Cr3Si-type V3Pt, -1.5% uniaxial deformation along [110]; PBEsol; volume per atom 13.4 Å³/atom; vs measured: unstrained V3Pt (Pm-3n): volume = 13.95 Å³/atom (diffraction)